First-principles data

[r2SCAN] Th in Im-3m, (100) surface: workfunction = 2.94 eV; vs experiment: Th (fcc (α-Th), Fm-3m): work function 3.4 eV
[r2SCAN] Ru4AlSi3 in I4/mmm, interstitial H: binding energy of a single interstitial H atom = -1.27 eV, lattice volume expansion due to a single hydrogen interstitial = 4.3 Å3, net cell magnetic moment change ΔM for one added H atom = 0.00 μB
[PBE] trinickel silicide (Ni3Si) in No. 221, (221) surface, spin polarization neglected: surface formation energy = 2.14 J/m²
[r2SCAN+rVV10] Nd3N2SeBr in No. 62: cell volume per atom = 24.3 Å3/atom
[r2SCAN] MgAl2SiO6 in No. 146: formation enthalpy = -3.09 eV/atom
[optB88-vdW] 2H-tin disulfide: computed bandgap energy = 1.16 eV; vs experiment: band gap 2.2 eV (CdI2 type, berndtite)
[r2SCAN+rVV10] Tl2SnCl6 in Fm-3m: effective hole mass mh* along the direction of largest mass = 1.53 mₑ, VB1–VB2 splitting at the VBM = 0.02 eV, smallest vertical gap to the next band up among states near the conduction band edge = 4.01 eV, minimum splitting between the top two valence bands near the VBM = 0.00 eV
[r2SCAN] TiGeTe in No. 129: magnetization M = 0.00 μ_B/atom
[r2SCAN+rVV10] θ-TaN in P-6m2: formation enthalpy = -1.42 eV/atom; vs experiment: TaN (phase not stated): formation enthalpy -252.3 kJ/mol (298 K)
[PBE] B2 HfPt: formation enthalpy = -0.95 eV/atom; vs experiment: HfPt (Cmcm): formation enthalpy -226 kJ/mol (experimental value quoted from Gachon et al.)
[r2SCAN] Re2Os2Pt in Cmcm: cell volume per atom = 14.4 Å3/atom
[HSE06+D3] HgGa2Se2S2 in C2: formation enthalpy = -0.65 eV/atom
[r2SCAN] TbAlCH in No. 166, (10-14) surface: workfunction = 2.37 eV
[r2SCAN] D022 VNi3 in I4/mmm: formation enthalpy = -0.22 eV/atom
[PBEsol, fully quasi-harmonic] perovskite potassium magnesium fluoride: average linear CTE at 300 K from full quasi-harmonic PBEsol calculations = 22.5 ppm/K
[r2SCAN] LuIrSi (lutetium iridium silicide) in No. 62: cell volume per atom = 17.0 Å3/atom; vs experiment: volume 16.97 Å³/atom (diffraction)